First-principles data

| Crystal | Space group | lab value | Theory | Result |
|---|---|---|---|---|
| Sn3P4O14 | P21/c | - | r2SCAN meta-GGA | square root of the per-axis mean-square displacement (MSD) of Sn at 0 K 0.040 Å; square root of the per-axis mean-square displacement (MSD) of P at 0 K 0.043 Å; square root of the per-axis mean-square displacement (MSD) of O at 0 K 0.061 Å |
| Cd2SeS | P-4m2 | Cd2SeS (alloy, P63mc): refractive index 2.35 (film, transmission) | HSE06 hybrid DFT | ε_∞ 5.62; index of refraction 2.37; optical anisotropy Δn 0.003; reflectance R (hν < E_g) 0.165; electronic polarisability 15.4 Å³ per formula unit |